[LDA] cubic AsB [F-43m, no. 216], (1 1 0) facet, thickness t = 10.2 Å: conduction band minimum below the vacuum level = 4.84 eV
[PBEsol] FeLiP [P4/nmm, no. 129], neutral V_P defect, supercell of 24 atoms: electronic density of states near the Fermi level (within about 0.4 eV) = 0.541 states/eV per atom, spin polarisation near the Fermi level = -29.16 %, net spin magnetic moment per cell = 5.741 μB, highest spin magnetic moment among all atomic sites = 1.587 μB
[GFN1-xTB (tight binding)] MoS8W3 [Pmm2, no. 25], P_S defect (site 1 of 4), 1 out of 16: calculated largest gap near E_F = 1.143 eV, calculated HOMO-LUMO gap = 0.000 eV [expt.: Mo0.25W0.75S2 (alloy, P63/mmc): optical gap 1.9 eV (1 layer, reflectance contrast at room temperature)]
[PET-MAD-S 1.6+D3(BJ) (machine-learned potential)] Bi2Te3 [R-3m, no. 166], two-dimensional (2D) nanosheet, 1 monolayer: ΔH_f = -0.22 eV atom⁻¹
[PBEsol] NbO8TaY2 [C2, no. 5], P_O defect (site 4 of 4), 1 out of 16: net spin magnetic moment per cell = 1 μB, highest spin magnetic moment among all atomic sites = 0.337 μB
[PBE] B4CoCr4Fe [P4/m, no. 83]: calculated E_gap = 0.00 eV
[PBE+D4] AlB2N3, sheet: ΔH_f = -1.00 eV atom⁻¹
[PBEsol] Lu2O3 [P-3m1, no. 164], (0001) facet, thickness t = 11.3 Å: conduction band minimum below the vacuum level = 2.73 eV [expt.: Lu2O3 (Ia-3): electron affinity 2 eV]
[PBEsol] MoN [P63/mmc, no. 194], neutral V_N defect, 32-atom host supercell, Mo-rich regime: defect formation enthalpy ΔH_f = 0.50 eV
[r2SCAN] Cd3SSe2 [R3, no. 146], P_S defect (site 2 of 2), 1 out of 4: calculated largest gap near E_F = 1.107 eV, calculated HOMO-LUMO gap = 0.000 eV
[r2SCAN] Cd5HgSe2Te4 [P3m1, no. 156], Bi_Se defect (site 2 of 2), 1 out of 6: highest spin magnetic moment among all atomic sites = 0.341 μB
[PBE] CuS2 [Pa-3, no. 205], Ni_Cu defect, 1 out of 8: substitutional energy = -0.59 eV